Relaxed structures from a DFT study of interstitial Ag in Cu2O (Pn-3m)

They can include metastable forms and reference structures, such as a clean host or a free molecule. Learned potentials proposed many of the starting structures, and made any amorphous part.

A periodic cell (1 Ag, 80 Cu and 40 O atoms, charge +1), relaxed in r2SCAN:
121
Lattice="4.2466 8.4931 8.4931 8.4931 -4.2466 8.4931 4.2466 8.4931 -8.4931" pbc="T T T"
Cu 6.392 10.613 -4.337
Cu 6.3 6.416 -4.24
O 5.241 9.626 -3.297
O 5.293 5.293 -3.17
O 9.203 5.682 -2.862
Cu 6.352 4.193 -2.116
Cu 4.221 6.365 -2.138
Cu 6.248 8.727 -2.053
Cu 8.402 10.74 -2.055
Cu 8.247 6.824 -1.829
O 3.068 3.134 -1.155
O 7.327 11.8 -1.007
O 7.206 7.861 -0.743
Cu 4.306 4.047 -0.155
Cu 2.052 2.081 -0.047
Cu 6.421 6.381 0.015
Cu 4.261 8.515 -0.037
Cu 8.476 12.803 0.019
Cu 8.478 4.222 0.082
Cu 10.608 6.46 0.116
Cu 6.292 10.714 0.067
Cu 8.507 8.74 0.213
O 5.623 4.911 0.788
O 1.059 0.984 1.041
O 5.462 0.973 1.042
O 9.547 5.326 1.128
O 5.309 9.54 1.096
O 9.623 13.778 1.073
O 9.722 9.687 1.207
Cu 4.565 5.974 1.829
Cu 2.191 4.13 2.02
Cu 2.146 -0.045 2.112
Cu 4.377 2.025 2.089
Cu 6.554 4.019 2.095
Cu 12.769 6.309 2.12
Cu 6.453 8.523 2.142
Cu 6.367 12.725 2.114
Cu 8.522 14.818 2.119
Cu 8.557 2.054 2.166
Cu 10.615 4.232 2.157
Cu 8.53 6.399 2.211
Cu 10.724 8.502 2.187
Cu 8.545 10.667 2.234
Cu 10.714 12.761 2.159
O 3.563 7.111 2.828
O 3.292 3.104 3.102
O 3.205 -1.051 3.232
O 11.669 3.113 3.167
O 11.736 7.368 3.215
O 7.369 11.666 3.238
O 7.534 3.07 3.319
O 7.475 7.46 3.266
O 11.82 11.78 3.266
Cu 4.599 8.242 3.965
Cu 10.572 2.099 4.242
Cu 4.326 4.171 4.213
Cu 12.719 4.219 4.194
Cu 12.803 8.495 4.203
Cu 8.43 -0.042 4.297
Cu 4.179 0.08 4.322
Cu 8.513 4.246 4.338
Cu 6.421 6.354 4.309
Cu 10.628 6.367 4.292
Cu 8.573 8.527 4.289
Cu 6.282 10.581 4.255
Cu 10.73 10.686 4.28
Cu 8.442 12.735 4.283
Cu 6.358 2.113 4.355
Cu 12.423 13.058 4.487
O 13.916 9.633 5.127
O 5.171 9.483 5.241
O 9.45 1.107 5.313
O 5.234 5.354 5.315
O 9.647 9.612 5.313
O 5.218 1.145 5.422
O 9.527 5.372 5.379
Cu 12.866 10.695 6.231
Cu 8.377 -2.165 6.33
Cu 10.517 0.018 6.334
Cu 12.678 6.386 6.325
Cu 4.119 6.487 6.281
Cu 14.851 8.591 6.323
Cu 8.473 10.614 6.319
Cu 8.453 2.202 6.412
Cu 10.591 4.269 6.397
Cu 6.321 4.35 6.417
Cu 8.457 6.449 6.418
Cu 6.285 8.534 6.364
Cu 10.639 8.509 6.405
Cu 6.313 0.089 6.473
Cu 14.555 13.127 6.806
O 15.786 11.811 7.349
O 7.407 -1.038 7.448
O 11.669 3.184 7.42
O 11.771 11.656 7.381
O 7.448 3.334 7.463
O 11.646 7.394 7.471
O 7.381 7.527 7.452
Cu 10.603 2.084 8.449
Cu 10.757 10.523 8.436
Cu 14.834 10.66 8.435
Cu 16.927 12.751 8.445
Cu 8.493 0.011 8.504
Cu 6.381 6.407 8.513
Cu 8.538 8.485 8.509
Cu 12.748 8.469 8.482
Cu 6.456 2.254 8.567
Cu 8.543 4.302 8.589
Cu 10.633 6.33 8.589
O 13.835 9.545 9.508
O 9.579 1.042 9.578
O 9.66 5.238 9.721
Cu 10.895 4.009 10.369
Cu 8.6 2.177 10.677
Cu 8.569 6.334 10.743
Cu 12.701 6.261 10.712
Cu 10.662 8.376 10.669
O 11.627 7.294 11.808
Cu 10.934 1.7 12.352
Ag 10.631 4.075 12.933
Cu 10.37 6.635 12.997

A periodic cell (80 Cu and 40 O atoms), relaxed in r2SCAN with forces of up to 0.11 eV/Å left:
120
Lattice="4.2466 8.4931 8.4931 8.4931 -4.2466 8.4931 4.2466 8.4931 -8.4931" pbc="T T T"
Cu 6.365 6.371 -4.251
Cu 4.24 8.469 -4.275
Cu 6.38 10.606 -4.286
O 5.299 5.3 -3.202
O 5.285 9.568 -3.233
Cu 6.369 4.266 -2.118
Cu 4.231 6.36 -2.147
Cu 8.451 6.467 -2.058
Cu 6.347 8.562 -2.117
Cu 8.447 10.673 -2.103
O 3.154 3.195 -1.098
O 7.38 11.742 -1.053
O 7.401 7.549 -1.004
Cu 2.124 2.115 -0.027
Cu 4.265 4.21 -0.044
Cu 8.503 4.272 0.024
Cu 6.402 6.379 0
Cu 10.616 6.396 0.03
Cu 4.268 8.474 -0.012
Cu 6.349 10.643 0.003
Cu 8.483 12.773 -0.004
Cu 8.508 8.565 0.056
O 1.092 1.029 1.038
O 5.384 5.224 1.007
O 5.382 1.015 1.053
O 9.576 5.316 1.095
O 5.329 9.532 1.056
O 9.615 9.579 1.121
O 9.594 13.784 1.057
Cu 2.151 -0.019 2.116
Cu 4.311 2.075 2.107
Cu 8.518 2.108 2.141
Cu 2.175 4.215 2.096
Cu 6.421 4.18 2.114
Cu 10.627 4.221 2.132
Cu 4.321 6.29 2.07
Cu 12.772 6.322 2.118
Cu 6.403 8.491 2.129
Cu 6.369 12.729 2.103
Cu 10.659 12.724 2.119
Cu 8.511 14.826 2.115
Cu 8.517 6.369 2.166
Cu 10.672 8.481 2.153
Cu 8.512 10.615 2.167
O 3.232 3.14 3.149
O 3.204 -1.063 3.203
O 11.68 3.133 3.176
O 7.462 3.151 3.227
O 7.457 7.444 3.216
O 11.718 7.38 3.191
O 7.404 11.666 3.191
O 11.726 11.671 3.187
Cu 10.587 2.11 4.244
Cu 4.267 4.224 4.215
Cu 4.252 8.463 4.22
Cu 12.756 8.486 4.231
Cu 6.327 10.613 4.248
Cu 8.472 12.728 4.245
Cu 4.232 0.014 4.282
Cu 8.459 -0.022 4.264
Cu 6.367 2.123 4.287
Cu 8.504 4.242 4.279
Cu 6.373 6.379 4.251
Cu 10.633 6.355 4.267
Cu 8.515 8.509 4.277
Cu 10.645 10.63 4.252
Cu 12.724 12.759 4.285
O 5.265 1.101 5.349
O 9.495 1.082 5.309
O 5.289 5.313 5.284
O 9.544 5.329 5.336
O 5.25 9.562 5.306
O 9.584 9.576 5.325
O 13.781 9.603 5.27
O 13.724 13.849 5.379
Cu 4.22 6.379 6.336
Cu 12.722 6.37 6.341
Cu 8.451 -2.102 6.373
Cu 6.332 0.038 6.404
Cu 10.573 0.019 6.355
Cu 8.456 2.163 6.373
Cu 6.355 4.281 6.371
Cu 10.604 4.255 6.387
Cu 8.474 6.4 6.379
Cu 6.342 8.523 6.363
Cu 10.627 8.499 6.389
Cu 14.825 8.549 6.355
Cu 8.483 10.625 6.357
Cu 12.739 10.661 6.357
Cu 14.819 12.771 6.391
O 7.409 -1.029 7.445
O 7.42 3.238 7.449
O 11.684 3.182 7.418
O 11.676 7.411 7.44
O 7.413 7.473 7.43
O 11.69 11.714 7.443
O 15.911 11.695 7.404
Cu 8.505 0.007 8.496
Cu 10.642 2.108 8.485
Cu 6.39 2.162 8.528
Cu 8.507 4.26 8.524
Cu 6.376 6.386 8.491
Cu 10.631 6.351 8.521
Cu 4.256 8.484 8.467
Cu 8.528 8.48 8.491
Cu 12.743 8.487 8.486
Cu 10.662 10.606 8.491
Cu 14.86 10.627 8.473
O 13.809 9.556 9.537
O 9.594 1.043 9.554
O 9.586 5.289 9.602
Cu 8.541 2.109 10.623
Cu 10.674 4.199 10.606
Cu 12.751 6.317 10.636
Cu 10.655 8.431 10.626
Cu 8.521 6.353 10.658
O 11.754 3.115 11.624
O 11.679 7.358 11.713
Cu 10.652 2.107 12.696
Cu 10.573 6.367 12.796

A periodic cell (1 Ag, 36 Cu and 18 O atoms, charge +1), relaxed in r2SCAN:
55
Lattice="0 -4.2466 -8.4931 -8.4931 0 4.2466 -4.2466 8.4931 0" pbc="T T T"
O -3.236 1.17 -7.628
Cu -2.224 0.162 -6.469
Cu -4.329 2.064 -6.445
Cu -6.304 4.2 -6.322
Cu -4.318 -2.126 -6.246
O -5.492 -1.092 -5.253
O -1.16 -0.806 -5.328
O -9.312 3.224 -5.271
O -5.351 3.02 -5.247
Cu -7.031 -1.897 -4.464
Cu -2.166 2.115 -4.297
Cu -10.516 2.194 -4.323
Cu -7.891 4.015 -4.315
Cu -4.267 4.173 -4.278
Cu -2.002 -2.019 -4.237
Cu -4.343 -0.066 -4.215
Cu -8.658 0.027 -4.242
Cu -6.372 1.934 -4.153
O -3.165 0.988 -3.237
Ag -9.55 5.453 -3.212
O -7.737 -3.142 -3.133
O -7.492 0.918 -3.093
O -7.08 5.282 -3.114
Cu -4.136 6.393 -2.269
Cu -2.009 0 -2.18
Cu -8.697 -1.961 -2.124
Cu -6.258 -0.052 -2.11
Cu -4.218 1.983 -2.103
Cu -8.551 2.093 -2.133
Cu -6.178 4.099 -2.052
Cu -11.155 4.027 -2.003
Cu -7.861 6.565 -1.896
O -9.678 3.201 -1.174
O -5.032 -0.988 -1.076
O -5.237 7.338 -1.143
O -5.276 2.952 -0.952
Cu -10.428 6.395 -0.16
Cu -4.264 4.199 -0.051
Cu -8.578 4.251 -0.122
Cu -0.113 -0.026 -0.021
Cu -2.213 2.22 0.03
Cu -6.238 6.292 0.012
Cu -8.528 0.09 0.071
Cu -4.115 0.075 0.12
Cu -6.392 2.006 0.153
O -11.638 5.391 0.797
O -7.446 5.252 0.947
O -3.113 1.147 1.236
O -7.464 1.01 1.262
Cu -10.674 4.322 1.939
Cu -8.658 2.137 2.123
Cu -6.46 4.205 2.086
Cu -8.41 6.353 2.064
Cu -6.255 0.027 2.263
O -9.736 3.272 3.107

A periodic cell (1 Ag, 36 Cu and 18 O atoms, atomic moments summing to 0.9 μB), relaxed in r2SCAN:
55
Lattice="0 -4.2466 -8.4931 -8.4931 0 4.2466 -4.2466 8.4931 0" pbc="T T T"
O -3.308 1.253 -7.296
Cu -4.244 -2.059 -6.468
Cu -6.442 4.494 -6.501
Cu -4.361 2.386 -6.341
Cu -2.863 0.089 -5.766
O -9.499 3.008 -5.374
O -5.402 -1.185 -5.313
O -5.452 3.47 -5.346
O -1.312 -0.999 -5.089
Cu -7.828 0.1 -4.83
Cu -6.346 2.276 -4.291
Cu -8.567 4.134 -4.266
Cu -2.163 2.064 -4.231
Cu -10.666 2.201 -4.178
Cu -4.324 4.357 -4.198
Cu -8.437 -4.092 -4.102
Cu -6.428 -2.144 -4.112
Cu -2.352 -2.137 -4.117
Cu -4.47 -0.181 -4.021
Ag -9.591 -0.06 -3.18
O -3.264 0.989 -3.186
O -7.238 1.088 -3.236
O -7.615 5.204 -3.121
O -7.472 -3.068 -2.899
Cu -8.366 2.123 -2.168
Cu -4.189 2.189 -2.155
Cu -6.274 0.018 -2.086
Cu -2.082 0.075 -2.107
Cu -6.403 4.25 -2.118
Cu -10.632 4.252 -1.97
Cu -8.612 6.313 -2.049
Cu -4.167 6.437 -2.031
Cu -8.618 -2.088 -1.806
O -9.532 3.067 -1.067
O -5.19 3.315 -1.102
O -5.168 7.62 -1.04
O -5.324 -1.073 -0.943
Cu -1.953 2.16 -0.328
Cu -6.206 2.149 -0.087
Cu -8.429 4.209 -0.112
Cu -6.271 6.506 -0.073
Cu -8.515 -0.024 0.038
Cu -4.187 0.061 -0.035
Cu -4.244 4.404 0.044
Cu -10.638 6.335 0.092
O -3.138 1.309 0.827
O -7.201 0.945 0.9
O -7.291 5.3 0.869
O -11.695 5.275 1.173
Cu -8.261 2.026 1.927
Cu -6.202 4.176 1.892
Cu -6.231 -0.128 2.031
Cu -10.467 4.186 1.993
Cu -8.383 6.288 1.996
O -9.239 3.19 2.923

A periodic cell (1 Ag, 36 Cu and 18 O atoms, atomic moments summing to 1 μB), relaxed in r2SCAN with forces of up to 0.12 eV/Å left:
55
Lattice="0 -4.2466 -8.4931 -8.4931 0 4.2466 -4.2466 8.4931 0" pbc="T T T"
O -3.217 1.024 -7.618
Cu -4.406 2.05 -6.583
Cu -6.519 4.376 -6.494
Cu -4.254 -1.999 -6.378
Cu -2.183 0.083 -6.377
Cu -6.267 0.046 -6.239
O -5.459 3.218 -5.558
O -1.085 -0.922 -5.255
O -9.533 3.291 -5.269
O -5.1 -0.898 -5.183
Cu -3.923 0.631 -4.559
Cu -4.284 4.045 -4.384
Cu -8.48 -4.166 -4.259
Cu -10.622 2.168 -4.308
Cu -6.315 2.176 -4.28
Cu -2.098 -2.058 -4.217
Cu -6.274 -1.93 -4.211
Cu -8.47 4.382 -4.223
Cu -8.275 0.123 -4.06
O -7.504 -2.963 -3.273
O -3.351 4.981 -3.081
O -7.42 5.418 -3.123
O -7.208 1.167 -3.009
Ag -2.026 1.777 -2.911
O -3.947 -0.02 -2.725
Cu -10.563 4.541 -2.277
Cu -8.351 2.317 -2.152
Cu -6.356 4.232 -2.193
Cu -8.521 -1.965 -2.1
Cu -4.297 6.193 -2.07
Cu -4.503 1.601 -2.032
Cu -8.645 6.348 -2.022
Cu -2.418 -0.498 -1.853
Cu -6.481 -0.09 -1.849
O -9.441 3.486 -1.27
O -5.285 3.08 -1.224
Cu -10.921 2.333 -1.004
O -5.212 7.334 -0.946
O -5.523 -1.267 -0.781
Cu -4.263 4.157 -0.145
Cu -6.358 2.149 -0.034
Cu -2.094 2.233 0.007
Cu -8.469 4.329 0.027
Cu -4.435 -0.071 0.141
Cu -8.556 0.179 0.082
Cu -6.334 6.288 0.105
Cu -10.834 6.14 0.191
O -3.314 1.195 0.927
O -7.426 1.2 1.144
O -7.425 5.28 1.206
Cu -6.351 0.13 2.189
Cu -8.475 6.429 2.195
Cu -8.255 2.342 2.34
Cu -10.539 4.263 2.254
O -9.393 3.363 3.395

A periodic cell (1 Ag, 36 Cu and 18 O atoms, charge +1), relaxed in HSE06 with forces of up to 0.15 eV/Å left:
55
Lattice="0 -4.2466 -8.4931 -8.4931 0 4.2466 -4.2466 8.4931 0" pbc="T T T"
Cu -0.25 -4.021 -8.286
O -3.152 1.161 -7.573
Cu -4.22 2.169 -6.448
Cu -6.359 4.234 -6.38
Cu -4.323 -2.189 -6.26
Cu -2.255 0.139 -6.339
O -9.265 2.883 -5.597
O -5.286 3.16 -5.316
O -5.378 -1.126 -5.158
O -1.34 -0.817 -5.066
Cu -10.425 1.884 -4.506
Cu -8.076 3.884 -4.476
Ag -10.446 4.445 -4.309
Cu -8.535 0.022 -4.223
Cu -4.272 -0.027 -4.183
Cu -6.289 2.033 -4.24
Cu -2.186 2.125 -4.245
Cu -4.287 4.238 -4.179
Cu -2.258 -2.109 -4.14
Cu -6.666 -1.684 -3.925
O -3.183 1.036 -3.153
O -7.481 5.129 -3.225
O -7.457 1.089 -3.149
O -7.728 -2.915 -2.9
Cu -8.595 2.157 -2.157
Cu -8.532 6.249 -2.185
Cu -2.087 0.023 -2.085
Cu -4.232 2.099 -2.101
Cu -6.358 4.168 -2.138
Cu -4.165 6.428 -2.098
Cu -6.377 0.069 -2.041
Cu -8.784 -1.869 -1.86
Cu -10.929 4.422 -1.833
O -5.276 -1.104 -1.115
O -9.724 3.208 -1.134
O -5.288 3.152 -1.047
O -5.19 7.54 -1.031
Cu -4.185 -0.032 -0.061
Cu -8.472 4.122 -0.147
Cu -6.217 6.32 -0.123
Cu -6.321 2.081 0.028
Cu -2.185 2.154 0.037
Cu -4.213 4.256 -0.045
Cu -10.589 6.333 -0.028
Cu -8.547 0.092 0.128
O -7.177 5.043 0.782
O -7.302 0.992 1.137
O -3.236 1.062 1.106
O -11.655 5.303 1.082
Cu -6.104 -0.282 1.761
Cu -8.223 6.081 1.839
Cu -6.265 4.114 2.075
Cu -10.585 4.168 2.085
Cu -8.404 2.055 2.188
O -9.531 3.129 3.196

A periodic cell (1 Ag, 36 Cu and 18 O atoms, net moment 1 μB), relaxed in HSE06 with forces of up to 0.16 eV/Å left:
55
Lattice="0 -4.2466 -8.4931 -8.4931 0 4.2466 -4.2466 8.4931 0" pbc="T T T"
Cu -0.229 -3.995 -8.255
O -3.153 1.18 -7.6
Cu -4.211 2.199 -6.473
Cu -6.352 4.236 -6.384
Cu -2.284 0.186 -6.332
Cu -4.348 -2.222 -6.227
O -5.28 3.16 -5.314
O -5.388 -1.113 -5.141
O -1.421 -0.738 -5.001
Cu -10.396 1.902 -4.531
Cu -8.074 3.844 -4.508
Ag -10.441 4.476 -4.307
Cu -8.55 0.032 -4.207
Cu -4.285 -0.02 -4.168
Cu -6.276 2.031 -4.234
Cu -2.206 2.135 -4.237
Cu -4.276 4.229 -4.175
Cu -2.29 -2.093 -4.114
Cu -6.707 -1.675 -3.897
O -7.469 5.096 -3.234
O -3.184 1.034 -3.138
O -7.456 1.1 -3.143
O -7.819 -2.832 -2.811
Cu -8.621 2.173 -2.181
Cu -8.557 6.214 -2.213
Cu -2.078 0.032 -2.065
Cu -4.231 2.091 -2.09
Cu -6.342 4.148 -2.149
Cu -4.134 6.441 -2.094
Cu -6.375 0.075 -2.036
Cu -8.869 -1.79 -1.795
Cu -10.959 4.451 -1.847
O -5.267 -1.108 -1.13
O -9.755 3.207 -1.139
O -5.281 3.142 -1.039
O -5.164 7.558 -1.029
Cu -8.471 4.097 -0.183
Cu -6.177 6.303 -0.163
Cu -4.189 -0.033 -0.067
Cu -4.199 4.257 -0.058
Cu -6.309 2.063 0.036
Cu -2.192 2.144 0.045
Cu -10.567 6.321 -0.033
Cu -8.569 0.126 0.154
O -7.114 4.976 0.699
O -7.293 0.985 1.144
O -3.248 1.056 1.11
O -11.642 5.297 1.082
Cu -6.083 -0.317 1.762
Cu -8.161 6.006 1.759
Cu -6.24 4.087 2.048
Cu -10.577 4.162 2.089
Cu -8.384 2.039 2.226
O -9.19 7.038 2.811
O -9.534 3.122 3.21

A periodic cell (1 Ag, 36 Cu and 18 O atoms, charge -1), relaxed in HSE06 with forces of up to 0.10 eV/Å left:
55
Lattice="0 -4.2466 -8.4931 -8.4931 0 4.2466 -4.2466 8.4931 0" pbc="T T T"
Cu -0.09 -4.01 -8.303
O -3.169 1.191 -7.612
Cu -4.221 2.193 -6.482
Cu -6.308 4.228 -6.427
Cu -2.297 0.206 -6.344
Cu -4.352 -2.221 -6.228
O -5.287 3.134 -5.318
O -5.404 -1.067 -5.183
O -1.432 -0.694 -4.999
Cu -7.938 3.747 -4.561
Cu -10.444 2.022 -4.517
Cu -4.295 -0.013 -4.186
Cu -8.611 0.112 -4.179
Cu -6.247 1.977 -4.227
Cu -2.215 2.136 -4.199
Cu -4.295 4.228 -4.194
Ag -10.169 4.65 -4.219
Cu -2.257 -2.076 -4.103
Cu -6.811 -1.565 -3.932
O -7.415 5.085 -3.249
O -3.199 1.017 -3.127
O -7.459 1.115 -3.11
O -7.846 -2.814 -2.794
Cu -8.572 6.194 -2.252
Cu -8.632 2.2 -2.166
Cu -6.304 4.149 -2.151
Cu -2.071 0.034 -2.065
Cu -4.235 2.077 -2.078
Cu -4.133 6.444 -2.145
Cu -6.381 0.072 -2.014
Cu -8.89 -1.767 -1.787
Cu -10.992 4.439 -1.831
O -5.242 -1.098 -1.137
O -9.766 3.206 -1.094
O -5.111 7.582 -1.067
O -5.276 3.128 -1.024
Cu -8.464 4.112 -0.183
Cu -6.153 6.346 -0.211
Cu -4.195 4.251 -0.059
Cu -4.188 -0.034 -0.042
Cu -6.33 2.076 0.048
Cu -10.558 6.347 -0.043
Cu -8.582 0.178 0.148
Cu -2.177 2.157 0.059
O -7.093 5.021 0.645
O -11.649 5.3 1.037
O -3.229 1.062 1.111
O -7.338 1.04 1.167
Cu -8.174 6.024 1.709
Cu -6.152 -0.277 1.823
Cu -6.229 4.145 2.01
Cu -10.589 4.209 2.087
Cu -8.417 2.108 2.241
O -9.218 7.028 2.758
O -9.564 3.184 3.229

A periodic cell (1 Ag, 36 Cu and 18 O atoms, charge +1), relaxed in DD-RSH-CAM with forces of up to 0.31 eV/Å left:
55
Lattice="0 -4.2466 -8.4931 -8.4931 0 4.2466 -4.2466 8.4931 0" pbc="T T T"
Cu -0.245 -4.046 -8.312
O -3.159 1.133 -7.556
Cu -4.226 2.147 -6.441
Cu -6.36 4.229 -6.381
Cu -4.303 -2.172 -6.272
Cu -2.242 0.111 -6.341
O -9.302 2.915 -5.562
O -5.292 3.151 -5.322
O -5.359 -1.112 -5.175
O -1.302 -0.855 -5.098
Cu -10.453 1.893 -4.482
Cu -8.07 3.899 -4.453
Ag -10.43 4.459 -4.318
Cu -8.532 0.025 -4.232
Cu -4.26 -0.021 -4.192
Cu -6.299 2.029 -4.244
Cu -2.176 2.118 -4.239
Cu -4.294 4.237 -4.192
Cu -2.235 -2.111 -4.143
Cu -6.649 -1.668 -3.938
O -3.186 1.042 -3.153
O -7.467 5.152 -3.209
O -7.46 1.082 -3.149
O -7.695 -2.955 -2.934
Cu -8.518 6.265 -2.166
Cu -2.098 0.017 -2.096
Cu -8.585 2.148 -2.143
Cu -4.232 2.101 -2.103
Cu -6.357 4.178 -2.126
Cu -4.189 6.419 -2.108
Cu -6.38 0.062 -2.039
Cu -8.748 -1.91 -1.886
Cu -10.906 4.396 -1.837
O -5.281 -1.102 -1.101
O -9.703 3.2 -1.113
O -5.287 3.151 -1.054
O -5.218 7.522 -1.041
Cu -8.469 4.127 -0.121
Cu -6.242 6.32 -0.112
Cu -4.184 -0.033 -0.05
Cu -6.327 2.091 0.019
Cu -2.172 2.154 0.033
Cu -4.223 4.246 -0.039
Cu -10.603 6.335 -0.028
Cu -8.545 0.087 0.107
O -7.21 5.075 0.824
O -7.318 1.005 1.115
O -3.223 1.064 1.105
O -11.667 5.303 1.075
Cu -6.126 -0.263 1.76
Cu -8.257 6.112 1.878
Cu -6.271 4.132 2.083
Cu -10.591 4.179 2.084
Cu -8.412 2.07 2.169
O -9.528 3.138 3.189

A periodic cell (1 Ag, 36 Cu and 18 O atoms, net moment 1 μB), relaxed in DD-RSH-CAM with forces of up to 0.17 eV/Å left:
55
Lattice="0 -4.2466 -8.4931 -8.4931 0 4.2466 -4.2466 8.4931 0" pbc="T T T"
Cu -0.239 -3.997 -8.267
O -3.156 1.154 -7.588
Cu -4.215 2.168 -6.462
Cu -6.354 4.233 -6.386
Cu -2.274 0.149 -6.336
Cu -4.323 -2.184 -6.246
O -5.29 3.138 -5.321
O -5.377 -1.106 -5.14
O -1.392 -0.772 -5.013
Cu -10.413 1.896 -4.52
Cu -8.086 3.853 -4.505
Ag -10.435 4.465 -4.308
Cu -8.542 0.033 -4.225
Cu -4.286 -0.009 -4.167
Cu -6.294 2.022 -4.231
Cu -2.199 2.139 -4.231
Cu -4.29 4.219 -4.188
Cu -2.273 -2.109 -4.113
Cu -6.693 -1.672 -3.897
O -7.475 5.1 -3.231
O -3.183 1.039 -3.142
O -7.462 1.086 -3.13
O -7.801 -2.858 -2.825
Cu -8.613 2.163 -2.159
Cu -6.349 4.15 -2.155
Cu -8.54 6.228 -2.19
Cu -2.09 0.036 -2.067
Cu -4.229 2.097 -2.096
Cu -4.162 6.436 -2.1
Cu -6.371 0.066 -2.03
Cu -8.843 -1.825 -1.798
Cu -10.948 4.439 -1.838
O -5.263 -1.102 -1.108
O -5.284 3.149 -1.052
O -9.742 3.21 -1.125
O -5.184 7.56 -1.032
Cu -8.466 4.101 -0.158
Cu -6.2 6.318 -0.151
Cu -4.181 -0.022 -0.056
Cu -4.198 4.244 -0.059
Cu -6.305 2.065 0.018
Cu -2.175 2.159 0.026
Cu -10.592 6.333 -0.028
Cu -8.553 0.116 0.138
O -7.129 5 0.729
O -7.283 0.987 1.125
O -3.228 1.078 1.105
O -11.67 5.295 1.074
Cu -6.082 -0.298 1.771
Cu -8.177 6.029 1.78
Cu -6.242 4.109 2.068
Cu -10.593 4.173 2.081
Cu -8.385 2.05 2.19
O -9.213 7.05 2.824
O -9.525 3.135 3.18

A periodic cell (1 Ag, 36 Cu and 18 O atoms, charge -1), relaxed in DD-RSH-CAM:
55
Lattice="0 -4.2466 -8.4931 -8.4931 0 4.2466 -4.2466 8.4931 0" pbc="T T T"
O -3.172 1.143 -7.55
Cu -6.282 4.233 -6.458
Cu -4.238 2.137 -6.446
Cu -4.269 -2.167 -6.293
Cu -2.255 0.129 -6.337
O -5.322 3.103 -5.336
O -5.343 -1.083 -5.226
O -1.334 -0.837 -5.084
Cu -7.813 3.711 -4.527
Cu -10.532 2.094 -4.425
Cu -8.63 0.164 -4.253
Cu -4.261 -0.02 -4.202
Cu -6.234 1.907 -4.241
Cu -2.186 2.111 -4.204
Cu -4.331 4.211 -4.24
Ag -9.952 4.866 -4.21
Cu -8.515 -4.107 -4.146
Cu -2.247 -2.115 -4.122
Cu -6.843 -1.455 -3.954
O -7.461 5.15 -3.172
O -3.194 1.024 -3.126
O -7.463 1.072 -3.12
O -7.753 -2.955 -2.899
Cu -4.198 6.397 -2.159
Cu -2.09 0.005 -2.072
Cu -4.233 2.089 -2.083
Cu -8.589 2.165 -2.146
Cu -6.338 4.176 -2.118
Cu -8.531 6.286 -2.147
Cu -6.398 0.074 -1.974
Cu -8.797 -1.905 -1.884
Cu -10.94 4.35 -1.876
O -5.258 -1.053 -1.052
O -9.714 3.175 -1.084
O -5.17 7.507 -1.067
O -5.279 3.141 -1.033
Cu -8.48 4.124 -0.122
Cu -6.229 6.328 -0.147
Cu -4.183 0.011 0.003
Cu -6.348 2.091 0.03
Cu -2.124 2.193 -0.004
Cu -4.208 4.243 -0.037
Cu -10.613 6.369 -0.035
Cu -8.572 0.112 0.1
O -7.209 5.089 0.786
O -11.715 5.296 0.996
O -7.385 1.048 1.121
O -3.15 1.106 1.071
Cu -8.295 6.103 1.835
Cu -6.241 -0.23 1.877
Cu -10.631 4.248 2.047
Cu -6.254 4.156 2.043
Cu -8.447 2.139 2.168
O -9.349 7.13 2.869
O -9.563 3.239 3.147

A periodic cell (1 Ag, 36 Cu and 18 O atoms, charge -1), relaxed in HSE06:
55
Lattice="0 -4.2466 -8.4931 -8.4931 0 4.2466 -4.2466 8.4931 0" pbc="T T T"
O -3.156 1.162 -7.586
Cu -4.223 2.144 -6.466
Cu -6.292 4.206 -6.443
Cu -4.31 -2.191 -6.274
Cu -2.258 0.157 -6.35
O -5.304 3.086 -5.328
O -5.387 -1.079 -5.221
O -1.364 -0.791 -5.063
Cu -7.831 3.684 -4.515
Cu -10.495 2.11 -4.439
Cu -4.284 -0.032 -4.201
Cu -8.663 0.161 -4.202
Cu -6.224 1.896 -4.23
Cu -2.203 2.12 -4.209
Cu -4.309 4.2 -4.239
Ag -9.947 4.861 -4.221
Cu -8.495 -4.093 -4.12
Cu -2.248 -2.103 -4.123
Cu -6.889 -1.495 -3.976
O -7.434 5.131 -3.19
O -3.196 1.008 -3.136
O -7.463 1.08 -3.101
O -7.776 -2.915 -2.868
Cu -8.531 6.258 -2.172
Cu -4.173 6.412 -2.16
Cu -2.076 0.016 -2.072
Cu -4.239 2.075 -2.085
Cu -8.597 2.188 -2.146
Cu -6.326 4.155 -2.129
Cu -6.391 0.054 -1.992
Cu -8.82 -1.86 -1.86
Cu -10.939 4.372 -1.903
O -5.244 -1.068 -1.073
O -9.737 3.194 -1.088
O -5.136 7.538 -1.07
O -5.281 3.128 -1.023
Cu -6.191 6.345 -0.165
Cu -8.484 4.138 -0.142
Cu -4.2 4.248 -0.053
Cu -4.182 0 -0.007
Cu -6.348 2.082 0.044
Cu -2.158 2.179 0.016
Cu -10.584 6.359 -0.03
Cu -8.575 0.131 0.116
O -7.178 5.089 0.737
O -11.699 5.295 0.997
O -7.386 1.054 1.149
O -3.168 1.085 1.095
Cu -8.255 6.098 1.808
Cu -6.247 -0.231 1.891
Cu -6.268 4.159 2.03
Cu -10.633 4.23 2.051
Cu -8.455 2.139 2.203
O -9.319 7.12 2.831
O -9.587 3.23 3.183
